At the HSE06 level, orthorhombic ZrTa3Ga2 [#42] shows a density of states within about 0.4 eV of the Fermi level of 0.382 states/eV per atom.
According to PET-OMat-S (machine-learned potential), L21 TmPd2Sn has a volume of 19.2 Å³ per atom. Experiment gives it a volume of 19.14 Å³/atom (diffraction).
According to PBEsol, a tetragonal SrAu2Zn2(100) slab [#139] (film thickness 4.2 Å) has a surface energy of 0.90 J/m².
At the PBEsol+DMFT level, W incorporated on the Cr sublattice (WCr) in cubic CrCo3 [#221] (1/8 substitution) shows a largest lasting moment of a d shell in the paramagnet of 0.609 μB and a largest instantaneous moment of a d shell of 2.130 μB.
At the SevenNet-0 (machine-learned potential) level, Sn incorporated on the Si sublattice (SnSi) in tetragonal Hf3Si2 [#127] (1/12 substitution) shows a substitution energy of 1.39 eV.
At the SevenNet-0 (machine-learned potential) level, a neutral Sb-site vacancy (VSb) (site 6 of 6) in monoclinic Ga5AlSb6 [#6] (24-atom supercell, referenced to the pure elements) shows a formation energy of 2.06 eV.
At the PBEsol level, a neutral Hf vacancy in Hf2RuGe2 [P4/mbm] (30-atom cell, from the pure elements) shows a formation energy of 2.96 eV.
According to HISS, vanadium incorporated on the W sublattice (next to 5 S and 1 Te) in a sheet of W2S3Te (1/12 substitution) (remark: doubtful) has an electron affinity of 5.57 eV.
At the HSE06 level, Ti substituting for Ni in 2H-BaNiO3 [P63/mmc] (1 in 6) shows a calculated widest gap near the Fermi level of 3.200 eV and a calculated gap between filled and empty levels of 3.200 eV.
At the r²SCAN+rVV10+SOC level, a monoclinic Sc3In2Te6(010) slab [#12] (film thickness 12.3 Å) (remark: doubtful: it includes the strain energy of another functional's geometry) shows a surface energy of 0.75 J/m².
At the r2SCAN level, a monoclinic MgHf2S4(001) slab [#12] (film thickness 5.5 Å) shows a surface energy of 1.73 J/m².
At the r²SCAN-L level, rhombohedral Nb2WB6 [#166] shows a density of states within about 0.4 eV of the Fermi level of 0.385 states/eV per atom.
According to r2SCAN, a neutral In-site vacancy (VIn) (site 1 of 2) in orthorhombic InAlN2 [#31] (32 atoms per supercell) has a calculated widest gap near the Fermi level of 0.272 eV and a calculated gap between filled and empty levels of 0.272 eV. In the lab, Al0.5In0.5N (alloy, wurtzite, P63mc) shows an optical gap of 2.56 eV (film, sputtered on sapphire, degenerate n-type 10^20-10^21 cm-3, Burstein-Moss shifted).
According to r²SCAN+D3(BJ), a neutral O-site vacancy (VO) in orthorhombic BaP2O4H4 [#68] (44 atoms per supercell) has a calculated widest gap near the Fermi level of 3.943 eV and a calculated gap between filled and empty levels of 3.943 eV.
At the r²SCANh level, O substituting for C in SnSi4C [P3m1] (1 in 4) shows a calculated widest gap near the Fermi level of 0.525 eV and a calculated gap between filled and empty levels of 0.525 eV.
According to HSE03, tetragonal CdZn4O5 [#82] has a mean electron effective mass of 0.21 electron masses.
According to MACE-MPA-0 (machine-learned potential), O incorporated on the N sublattice (ON) (site 2 of 6) in trigonal In2AlN3 [#156] (1/18 substitution) has a substitution energy of -2.77 eV.
At the HSE06 level, tetragonal RhGaO4 [#109] (remark: doubtful: it includes the strain energy of another functional's geometry) shows a formation energy of -0.99 eV per atom.
At the HISS level, orthorhombic Sc4SnSe3 [#65] shows a density of states within about 0.4 eV of the Fermi level of 0.334 states/eV per atom.
According to r²SCAN+D3(BJ), a cubic SrSnF6(001) slab [#225] (film thickness 13.1 Å) has an ionization potential of 9.38 eV.
According to PET-MAD-S 1.6+D3(BJ) (machine-learned potential), a neutral S-on-Se antisite (SSe) (site 4 of 8) in trigonal TiSn4S2Se8 [#156] (45-atom supercell, referenced to the pure elements) has a formation energy of -0.30 eV.
According to PBEsol, monoclinic In3Ga2P2As3 [#8] has a calculated band gap of 0.17 eV.
According to r2SCAN, S substituting for O in CeZnPO [R-3m] (1 in 8) (remark: doubtful: it includes the strain energy of another functional's geometry) has a substitution energy of 3.78 eV.
According to PBEsol, an orthorhombic Bi2Se2Te(010) slab [#71] (film thickness 8.7 Å) has an ionization potential of 5.23 eV.
At the optB88-vdW level, tetragonal Mo8C3P [#89] shows a calculated band gap of 0.00 eV.
According to r2SCAN, rhombohedral BaPdAg2Ga4 [#166] has a lattice constant a of 4.405 Å, a lattice constant c of 29.57 Å, a density of 7.402 g/cm³, a mean distance to the nearest neighbour of 2.761 Å and a shortest distance between two atoms of 2.645 Å.
According to N12, tetragonal Mn4FeCo3Al4 [#107] has a calculated band gap of 0.00 eV.
According to MACE-MPA-0 (machine-learned potential), the (001) surface of Sc2Ti2Sn2N [I4/mmm] (22.1 Å film) has a surface energy of 0.62 J/m².
At the B3LYP level, hexagonal CaHSBr [#186] shows a calculated widest gap near the Fermi level of 5.553 eV and a calculated gap between filled and empty levels of 5.553 eV.
At the HSE06 level, a (100) film of HfZrMo (about 8 Å thick, with Nb for the outermost Zr) shows a work function of 3.43 eV.
According to HSE06+D3, monoclinic Sn2PtSe5S [#8] has a volume of 24.5 Å³ per atom.
According to r²SCAN+SOC, tetragonal Hf3TiPd2 [#99] has a density of states within about 0.2 eV of the Fermi level of 0.609 states/eV per atom.